Simulation summary

Calculations on Cu2Sb-type dimanganese antimonide with LDA yield an energy of formation of 0.14 eV/atom. As measured, it has a formation enthalpy of -7.8 kcal/mol (298 K).
With rVV10, Reuss's bound, as under hydrostatic pressure, we obtain for α-quartz-type gallium arsenate in P3121, trigonal a bulk modulus of 36 GPa.
Calculations on α-MnAs in P63/mmc with revPBE yield a net moment of 1.56 μB/atom. In experiments on MnAs (P63/mmc), the saturation moment per atom is 1.7 μB (NiAs type, 0 K).
With MS2, we obtain for zeta-Fe2N-type divanadium carbide a longitudinal speed of sound of 8.56 km/s, a transverse speed of sound of 4.63 km/s and a Debye temperature of 696 K. Measurements on V2C (phase not stated) find a Debye temperature of 490 K (calorimetric, low-temperature specific heat).
Calculations on delafossite palladium cobaltate with revTPSS yield a lattice constant a of 2.822 Å and a lattice constant c of 17.811 Å. Experiment gives it a = 2.83, c = 17.73 Å (3R delafossite, 300 K).
With HSE06, we obtain for Ag7AsS6 in P213, cubic a calculated band gap of 1.57 eV.
Calculations on bismuthinite (bismuth(III) sulfide) in Pnma, orthorhombic with revPBE+D3 yield an isotropic shear modulus of 26.6 GPa, an isotropic Young's modulus of 67.3 GPa, an isotropic Poisson's ratio of 0.265, an elastic constant C11 of 75.8 GPa, an elastic constant C12 of 30.6 GPa and an elastic constant C13 of 27.5 GPa. As measured, it has a Young's modulus of 41.5 GPa.
With LDA, we obtain for L12 FePd3 in Pm-3m, cubic an energy of formation of -0.01 eV/atom. When it is measured, the formation enthalpy is -63.99 kJ/mol, or -0.1658 eV/atom (high-temperature direct synthesis calorimetry).
Calculations on tetragonal strontium carbide in I4/mmm, tetragonal with HSE06 yield a calculated band gap of 2.97 eV.
Calculations on fluorite urania with LDA yield an isotropic shear modulus of 104 GPa, an isotropic Young's modulus of 273 GPa, an isotropic Poisson's ratio of 0.308, an elastic constant C11 of 418 GPa, an elastic constant C12 of 146 GPa and an elastic constant C13 of 146 GPa. When UO2 (Fm-3m) is measured, the shear modulus is 87 GPa (ceramic, 298 K), the Young's modulus is 186 GPa (298 K), the Poisson's ratio is 0.302 (fluorite, 298 K, sample density 10.37 g/cm3), the C11 is 395 GPa (single crystal, 300 K) and the C12 is 121 GPa (single crystal, 300 K).
Calculations on hP12-tungsten diboride in P63/mmc, hexagonal with revPBE+D3 yield an energy of formation of -0.42 eV/atom.
With revTPSS, we obtain for matlockite-type lanthanum oxychloride an energy of formation of -3.23 eV/atom. Measurements on LaOCl (P4/nmm) find a formation enthalpy of -1011 kJ/mol.